First-principles data

With r²SCAN, we obtain for BiMnVO6 (space group P42nm) a maximum spin magnetic moment on a single atom of 3.420 μ_B.

With PBE, we obtain for NiCrO4 (space group Pnma) a maximum spin magnetic moment on a single atom of 1.478 μ_B.

Calculations on Ba2CuMoSe6 (space group I4/m) with HSE06 yield a maximum spin magnetic moment on a single atom of 1.489 μ_B.

With r²SCAN, we obtain for VTe2 (vanadium(IV) telluride) (space group Pa-3) a maximum spin magnetic moment on a single atom of 2.562 μ_B.

Calculations on TiIrBr6 (space group C2/c) with HSE06 yield a maximum spin magnetic moment on a single atom of 0.897 μ_B.

With PBEsol, we obtain for CdMnTe2 (space group Cm) (uniaxial [010] strain of -0.75%) a maximum spin magnetic moment on a single atom of 4.005 μ_B, an energy relative to the unstrained structure of 0.233 meV per atom and a uniaxial stress (tension positive) of -0.289 GPa.

Measurements on BiFeO3 (rhombohedrally distorted perovskite, R3c) find an ordered moment of 4.11 μB (single crystal, for Fe). With LDA+U, we obtain for BiFeO3 (bismuth iron oxide) (space group R3m) a maximum spin magnetic moment on a single atom of 4.155 μ_B.

Calculations on Ti4Cr2AlSn4 (space group Immm) with PBE yield a maximum spin magnetic moment on a single atom of 2.570 μ_B.

With r²SCAN, we obtain for CdMnC2O6 (space group R-3) a maximum spin magnetic moment on a single atom of 4.590 μ_B.

With r²SCAN, we obtain for Na4HgVO5 (space group Cmcm) a maximum spin magnetic moment on a single atom of 0.860 μ_B.

With r²SCAN, we obtain for La3CoPbO8 (space group Cmcm) a maximum spin magnetic moment on a single atom of 2.960 μ_B.

With PBE+U, we obtain for Ba3Fe2Si4O14 (space group C2) a maximum spin magnetic moment on a single atom of 4.280 μ_B.

Calculations on a sheet of NiF2 with PW91+U yield a maximum spin magnetic moment on a single atom of 1.851 μ_B.

With LDA, we obtain for Cs2FeGaS4 (space group C2) a maximum spin magnetic moment on a single atom of 3.299 μ_B.

With r²SCAN, we obtain for LiCrSiO4 (space group Pnma) a maximum spin magnetic moment on a single atom of 2.900 μ_B.

With HSE06, we obtain for VNbO4 (space group Cmmm) (-3% uniaxial strain along [100]) a maximum spin magnetic moment on a single atom of 1.484 μ_B.